| Compound | Symmetry | Case | Method | Remark | Result | expt. |
|---|---|---|---|---|---|---|
| Pb3In2Zn2P4 | P-3m1 | - | PET-OMat-S (machine-learned potential) | - | B0 49 GPa | - |
| SrCu6F8 | R-3 | +2.25% biaxial strain in the (0001) plane, other dimensions held | r2SCAN meta-GGA | - | strain energy Es 5.046 meV atom⁻¹; avg. in-plane stress (+ = tension) 3.302 GPa | - |
| stannite SnZnCu2S4 | - | +1.5% uniaxial strain along [110] | BEEF-vdW | - | calculated band gap 0.00 eV | - |
| C22H18O2 | P-1 | at 0.5 GPa | HSE06+D3(BJ) | doubtful: the cell isn't fully relaxed | atomic volume 8.8 Å3/atom | C22H18O2 (P-1) at ambient pressure: volume 9.35 Å³/atom (100 K, diffraction) |
| Sn2AlGaBa3 | Imm2, no. 44 | - | HSE06 hybrid DFT | - | atomic volume 35.5 Å3/atom | - |
| Co4N | Pm-3m, no. 221 | +1% uniaxial strain along [001] | MS-PBEl | - | average DOS within approximately ±0.2 eV of the Fermi level 0.966 states/eV per atom; spin polarisation in the vicinity of the Fermi level -76.75 %; largest atomic spin magnetic moment 2.034 Bohr magnetons | Co4N (Pm-3m): ordered moment 1.75 μB (film, for Co, 17 K, polarised neutron reflectivity at 0.5 T) |
| PbO | Fm-3m, no. 225 | - | AM05 | - | atomic volume 17.8 Å3/atom | PbO (P4/nmm): volume 19.84 Å³/atom (diffraction) |
| Y2P | P4/nmm, no. 129 | - | PET-MAD-S 1.6 (machine-learned potential) | - | atomic volume 23.7 Å3/atom | - |
| Cr3Si | Fm-3m | - | DFT (PBEsol) | - | elastic stiffness c12 197.9 GPa; elastic stiffness c44 138.7 GPa; largest atomic spin magnetic moment 0.543 Bohr magnetons; Poisson's ratio νH in the Hill approximation 0.323; longitudinal sound speed in the polycrystalline material 7.236 km s⁻¹; transverse sound velocity vt of the polycrystalline aggregate 3.700 km s⁻¹ | Cr3Si (Pm-3n): Poisson's ratio 0.286 |
| rock-salt NbC | Fm-3m, no. 225 | +3.38% shear strain between [110] and [001] | WC | - | strain energy Es 6.757 meV atom⁻¹; shearing stress 5.945 GPa | - |
| Pd2PtCo | Pmmm, no. 47 | - | HSE06 hybrid DFT | - | B0 181 GPa | - |
| LiAgPb2Cl6 | R3 | - | r2SCAN meta-GGA | doubtful | mh* (harmonic average over directions) 6.283 m₀ | - |
| NaBiPb2O6 | C2/m | - | r2SCAN meta-GGA | - | mh* (harmonic average over directions) 2.134 m₀ | - |
| C20H16Br2 | P-1, no. 2 | +1.6% biaxial strain in the (001) plane | r2SCAN+D3(BJ) | doubtful | electron band mass 1.63 m₀ | - |
| CdAt2 | I-42d | - | DFT (PBEsol) | - | B0 9 GPa | - |
| Pd2GeO6 | C2/m, no. 12 | - | r2SCAN+D3(BJ) | - | mh* (harmonic average over directions) 2.441 m₀ | - |
| Ga4AgCuPt2 | Pm, no. 6 | on the lattice of Pt2AgAuGa4 | DFT (PBEsol) | - | calculated band gap 0.00 eV | - |
| cubic AlLaO3 | Pm-3m, no. 221 | - | PBE0@PBE | - | calculated lowest direct bandgap 6.028 eV | AlLaO3 (R-3c): band gap 5.6 eV (single crystal, optical measurement) |
| AuFeTi4 | P4/mmm, no. 123 | - | r2SCAN meta-GGA | - | formation energy from the elements -0.25 eV per atom | - |
| Lu2O3 | Cmcm, no. 63 | -1% biaxial strain in the (010) plane | DFT (PBEsol) | - | E_onset (α = 10 μm⁻¹) 3.748 eV; spectral reflectance at 589 nm 16.09 %; real refractive index (589 nm) 2.340; extinction coefficient k at 589 nm 0.000; real refractive index (193 nm) 2.763; extinction coefficient k at 193 nm 0.829 | unstrained Lu2O3 (C, Ia-3): refractive index 1.927 (at 589 nm) |
| Ti3Pd5 | P4/mmm | -1.2% uniaxial strain along [100] | WC | - | average DOS within approximately ±0.2 eV of the Fermi level 0.705 states/eV per atom | - |
| SnSi3O8 | C2, no. 5 | +4.5% biaxial strain in the (001) plane, other dimensions held | r2SCAN meta-GGA | - | avg. in-plane stress (+ = tension) 0.944 GPa | - |
| Cu4BaSe3 | Cmcm, no. 63 | - | HSE06 hybrid DFT | - | calculated band gap 0.74 eV | - |
| BiGaCdTe | R3m, no. 160 | on the lattice of CdGaSbTe | HSE06 hybrid DFT | - | calculated band gap 0.00 eV | - |
| Zn3Se2Te | I-4m2, no. 119 | +1% uniaxial strain along [100] | PBE0-1/3 | - | calculated band gap 3.17 eV | - |
| Mg4BeTe5 | I-4, no. 82 | - | DFT (PBEsol) | doubtful | electron band mass 0.16 m₀ | - |
| LuScH4F2 | I4/mmm | - | SevenNet-l3i5 (machine-learned potential) | - | atomic volume 17.4 Å3/atom | - |
| CdBe4S3Te2 | Imm2 | +2.25% shear strain between [001] and [100] | PET-MAD-S 1.6 (machine-learned potential) | - | strain energy Es 1.550 meV atom⁻¹; shearing stress 1.106 GPa | - |
| 1T-VTe2 | P-3m1, no. 164 | spins ferromagnetic | MS-PBEl | - | total magnetic moment per atom 0.44 μB/atom | - |
| Zn6Fe | Fm-3m, no. 225 | +1% biaxial strain in the (111) plane | DFT (PBEsol) | - | unit-cell parameter a 7.363 angstrom; crystallographic density Dx 7.459 g/cm³; mean nearest-neighbour (NN) spacing 2.590 angstrom; shortest Zn–X distance (X in the first shell) 2.590 angstrom; longest Zn–neighbour distance in the first coordination sphere 2.616 angstrom; strain perpendicular to the (111) plane -0.553 % | - |
| Ni7Mo | Fm-3m, no. 225 | - | MACE-MPA-0 (machine-learned potential) | - | longitudinal sound speed in the polycrystalline material 6.067 km s⁻¹; transverse sound velocity vt of the polycrystalline aggregate 3.102 km s⁻¹; Debye temperature from elastic constants 459.3 K | - |
| Al2W3Ta2 | R-3m, no. 166 | - | DFT (PBEsol) | - | atomic volume 16.0 Å3/atom | - |